DFT results

* triclinic C22H12N2O2S (space group No. 2): rVV10 volume 10 Å³/atom; vs experiment: volume = 10.21 Å³/atom (173 K, diffraction)
* tetragonal Mo6SnGe (space group No. 123): r2SCAN+rVV10+SOC volume 16 Å³/atom
* cubic Nb2WMo (space group No. 225): PBEsol volume 16 Å³/atom
* tetragonal BaHgAsF (space group No. 129), external pressure of 1.5 GPa: HSE06 volume 23 Å³/atom
* tetragonal HfMn2AsP (space group No. 129): r2SCAN (remark: doubtful: the cells may be in different spin or electronic states, so their differences needn't come from the stated change) volume 14 Å³/atom
* tetragonal AuAlTiSe4 (space group No. 82): SCAN volume 25 Å³/atom
* orthorhombic Nb5B6 (space group No. 65), (100) biaxial strain, ε = -1.6%: PBEsol volume 10 Å³/atom
* monoclinic Sr3Hg2P4 (space group No. 12), (010) biaxial strain, ε = +2%: PET-OMat-S (machine-learned potential) volume 26 Å³/atom
* cubic Co7Sn (space group No. 225): LDA volume 11 Å³/atom
* rhombohedral CuHfF6 (space group No. 148): MACE-MPA-0 (machine-learned potential) volume 16 Å³/atom
* β-NiMn, (001) biaxial strain, ε = +0.5%: OFR2 volume 12 Å³/atom; vs experiment: unstrained NiMn (Pm-3m): volume = 13.23 Å³/atom (diffraction)
* tetragonal Ca2CoPtN (space group No. 123): PBEsol volume 17 Å³/atom
* triclinic C2H6N10S2 (space group No. 2), (001) biaxial strain, ε = +0.5%: rVV10 volume 11 Å³/atom
* tetragonal YSc4Pt5 (space group No. 123): r2SCAN volume 18 Å³/atom
* Cu2CrSe4 (space group I-42m), -1% uniaxial strain along [001]: r2SCAN+rVV10 volume 22 Å³/atom
* hexagonal Ba3SrTa2O9 (space group No. 176), external pressure of 3 GPa: HSE06 volume 16 Å³/atom; vs experiment: Ba3SrTa2O9 (P63/m) at ambient pressure: volume = 16.35 Å³/atom (diffraction)